First-principles data

According to HSE06, corrected for spin-orbit coupling, Ba3NiSb2O9 (space group P63mc) has an energy of formation of -2.1 eV per atom.
At the vdW-DF-cx level, ε-FeSi (space group P213) shows an energy of formation of -0.6 eV per atom. In the lab, FeSi (P213) shows a formation enthalpy of -78.659 kJ/mol (298 K).
At the r²SCAN0 level, TmPO4 (space group I41/amd) shows an energy of formation of -3.4 eV per atom. In the lab, it shows a formation enthalpy of -1965 kJ/mol (powder, 298.15 K, oxide-melt solution calorimetry).
At the optB88-vdW level, Ba3Ho2P4S16 (space group Pbcn) shows an energy of formation of -1.3 eV per atom.
At the RPBE level, L12 FePt3 shows an energy of formation of -0.2 eV per atom. As measured, it has a formation enthalpy of -82.6 kJ/mol (give or take 0.024).
According to vdW-DF3-opt2, D024 ZrPd3 (space group P63/mmc) has an energy of formation of -0.9 eV per atom. In the lab, it shows a formation enthalpy of -337.6 kJ/mol (powder, direct synthesis calorimetry).
At the vdW-DF2 level, EuCdGeSe4 (space group Ama2) shows an energy of formation of -0.9 eV per atom.
At the PET-OMATPES (a learned potential that was trained on r²SCAN), at its own relaxed structure and not DFT's level, LuAu2 (space group I4/mmm) shows an energy of formation of -1.0 eV per atom.
According to MS2, rocksalt nickel(II) oxide has an energy of formation of -1.1 eV per atom. In experiments on NiO (Fm-3m), the formation enthalpy is -239.7 kJ/mol (298.15 K).
According to MS2, ZnIn2Te4 (space group I-4) has an energy of formation of -0.3 eV per atom.
At the B3LYP level, nickel orthotellurate (space group R3) shows an energy of formation of -1.3 eV per atom. In the lab, Ni3TeO6 (R3) shows a formation enthalpy of -1265 kJ/mol (powder, 298 K, transpiration vapour pressure).
At the vdW-DF-cx level, covellite copper monosulfide (space group P6_3/mmc) shows an energy of formation of -0.2 eV per atom. As measured, CuS (P63/mmc) has a formation enthalpy of -53.1 kJ/mol (298 K).